L21 LuAu2In: calculated and measured properties

Volume: experiment: 19.84 Å³/atom (diffraction) | calculated: PBEsol 19.73 Å³/atom; HSE06 20.42 Å³/atom; RPBE 21.36 Å³/atom; LDA 19.15 Å³/atom; PET-OMAD-S (machine-learned potential) 19.82 Å³/atom; PBE 20.82 Å³/atom; TM 19.75 Å³/atom; MACE-MPA-0 (machine-learned potential) 20.68 Å³/atom; PET-OMat-S (machine-learned potential) 20.52 Å³/atom; SevenNet-l3i5 (machine-learned potential) 20.77 Å³/atom; r2SCAN+SOC 20.05 Å³/atom; vdW-DF-C09 19.88 Å³/atom; CHGNet 0.3.0 (machine-learned potential) 20.72 Å³/atom; r2SCAN 20.2 Å³/atom
Lattice constant a: experiment: 6.822 Å | calculated: r2SCAN 6.869 Å; PBE 6.934 Å; PBEsol 6.798 Å
Bulk modulus: experiment: 112.5 GPa (powder) | calculated: r2SCAN 109 GPa